Computed values

When SnSi₄C₃Ge₂ (R3m, rhombohedral) (at 4.5 gigapascals) is calculated with PET-OMat-S (machine-learned potential), the mean atomic volume is 15 A^3/atom. When ordered Na₀.₅Li₀.₅AgIn₂S₄ (C2, monoclinic) (under biaxial strain of +4.5% in the (001) plane) is calculated with DFT-PBEsol, the mean atomic volume is 25 A^3/atom. We ran DFT-PBE on IrNa₂O₃ (C2/m, monoclinic) (uniaxial strain ∥ [100]: +0.75%) and found that its mean atomic volume is 12 A^3/atom. When In2GaAs3 (Imm2) is calculated with DFT-PBEsol, the mean atomic volume is 26 A^3/atom. When Ge4S3Te (R-3m) is calculated with DFT (LDA), the mean atomic volume is 20 A^3/atom. When ordered Cd₀.₇₅Zn₀.₂₅Te (Cm, monoclinic) (under biaxial strain of -1.5% in the (001) plane) is calculated with DFT-PBEsol, the mean atomic volume is 32 A^3/atom. We ran PET-OMat-S (machine-learned potential) on ordered ZnS₀.₅Se₀.₅ (P3m1, trigonal) (under biaxial strain of +3% in the (112̄0) plane) and found that its mean atomic volume is 23 A^3/atom. When Sn₇S₂Se₅ (R3̄m, rhombohedral) is calculated with DFT-PBE, the mean atomic volume is 27 A^3/atom. When wurtzite CdO (P63mc) is calculated with DFT-PBE, the mean atomic volume is 17 A^3/atom. Measurements on CdO (Fm-3m) find a volume of 12.94 Å³/atom (diffraction). When ordered Zr₀.₂₅Ti₀.₇₅Si (Pm, monoclinic) is calculated with DFT-PBEsol, the mean atomic volume is 15 A^3/atom. We ran PET-OMAD-S (machine-learned potential) on NbP (P6₃/mmc, hexagonal) and found that its mean atomic volume is 16 A^3/atom. When FeNbSb half-Heusler is calculated with DFT (LDA), the mean atomic volume is 17 A^3/atom.